Simulation summary

Within DFT-PBEsol, SnSrTi2O6 in Fm-3m is found to have a volume per atom of 11.8 Å^3/atom. Experiment gives Ti4AlN3 (P63/mmc) a volume of 11.33 Å³/atom (diffraction). Ti4AlN3 in P63/mmc was studied in DFT-PBE, where its volume per atom equals 11.4 Å^3/atom. Within DFT-PBEsol, YIn4N5 in I4/m (under biaxial strain of -1.5% in the (001) plane) is found to have a volume per atom of 12.7 Å^3/atom. Ga2PSb in P-4m2 was studied in DFT-PBEsol, where its volume per atom equals 24.1 Å^3/atom. Measurements on WSe2 (P63/mmc) at ambient pressure find a volume of 20.26 Å³/atom (diffraction). 3R-WSe2 (under 3 GPa pressure) was studied in PBE+D3(BJ), where its volume per atom equals 18.9 Å^3/atom. Within PBE+D3(BJ), AuInAsI in P3m1 is found to have a volume per atom of 29.3 Å^3/atom. Mn2PtNi5 in P4/mmm was studied in DFT-PBEsol, where its volume per atom equals 11.5 Å^3/atom. Within DFT-PBEsol, Ga4AlAs5 in I-4 is found to have a volume per atom of 22.8 Å^3/atom. Within PET-OMat-S (machine-learned potential), BaSrCrO3 in Imm2 (under 3 GPa pressure) (remark: doubtful: it relaxed to a cell whose proportions differ from the given one's by over 8%) is found to have a volume per atom of 16.3 Å^3/atom. Within DFT-PBE, InGa5N6 in Cm (-1% biaxial strain in the (001) plane) is found to have a volume per atom of 12.3 Å^3/atom. Within GFN1-xTB (tight binding), SnSiGe in Cm (under biaxial strain of +0.8% in the (100) plane) is found to have a volume per atom of 26.0 Å^3/atom. Mg3Cu5 in C222 (-1% uniaxial strain along [001]) was studied in DFT-PBEsol, where its volume per atom equals 13.8 Å^3/atom. Be3InPAs2 in P-6m2 was studied in DFT (r2SCAN), where its volume per atom equals 17.1 Å^3/atom. Sr2SbNbO6 in I4/m was studied in MACE-MPA-0 (machine-learned potential), where its volume per atom equals 14.8 Å^3/atom. Experiment gives ScN (Fm-3m) at ambient pressure a volume of 11.39 Å³/atom (diffraction). rock-salt ScN in Fm-3m (at 10 GPa) was studied in DFT (r2SCAN), where its volume per atom equals 11.0 Å^3/atom. Within MACE-MPA-0 (machine-learned potential), TmAgGe in P-62m is found to have a volume per atom of 20.3 Å^3/atom. PNbSe4 in Cmmm was studied in DFT (r2SCAN), where its volume per atom equals 23.2 Å^3/atom. Within DFT (r2SCAN), Pb3STe2 in I4/mmm is found to have a volume per atom of 32.3 Å^3/atom. In the lab, unstrained AgTe3 (R3m) shows a volume of 28.44 Å³/atom (diffraction). Within MACE-MPA-0 (machine-learned potential), AgTe3 in Im-3m (+1.5% uniaxial strain parallel to [111]) is found to have a volume per atom of 29.1 Å^3/atom. MnFe5 in P-3m1 (-1.5% biaxial strain in the (0001) plane) was studied in MEAM (force field), where its volume per atom equals 11.6 Å^3/atom. In the lab, Ag2FeSnS4 (I-42m) shows a volume of 22.57 Å³/atom (diffraction). Within SevenNet-0 (machine-learned potential), Ag2FeSnS4 in I-42m is found to have a volume per atom of 23.1 Å^3/atom. LaTiSi2 in Pmn21 (under biaxial strain of +0.5% in the (001) plane) was studied in DFT-PBE, where its volume per atom equals 20.0 Å^3/atom. MgCd3Zn2O6 in Cm was studied in DFT-PBE, where its volume per atom equals 14.4 Å^3/atom. AgInFe2Te4 in I-42m (under biaxial strain of +0.75% in the (001) plane) was studied in MACE-MPA-0 (machine-learned potential), where its volume per atom equals 31.5 Å^3/atom. Within DFT (r2SCAN), AlIn3O6 in R32 (R3 order with 38% unlike pairs) is found to have a volume per atom of 11.6 Å^3/atom. As measured, BaTiO3 (Pm-3m) has a volume of 12.87 Å³/atom (diffraction). cubic BaTiO3 in Pm-3m was studied in DFT (LDA), where its volume per atom equals 12.3 Å^3/atom. Ga3AlAs4 in Cc was studied in DFT-PBEsol, where its volume per atom equals 23.0 Å^3/atom. ZrTi3O8 in C222 was studied in optB88-vdW, where its volume per atom equals 12.3 Å^3/atom. Within PBE+U, Dy3EuPd4Ge4 in Pmmn is found to have a volume per atom of 20.2 Å^3/atom. In experiments on LiGaO2 (Pna21), the volume is 10.75 Å³/atom (diffraction). Within MACE-MPA-0+D3(BJ) (machine-learned potential), LiGaO2 in P41212 is found to have a volume per atom of 11.4 Å^3/atom. Within MACE-MPA-0 (machine-learned potential), LaScNb2O8 in I-4 (-1.5% uniaxial strain parallel to [001]) is found to have a volume per atom of 12.9 Å^3/atom. Within r2SCAN+rVV10, 1T-HfSe2 in P-3m1 is found to have a volume per atom of 25.2 Å^3/atom.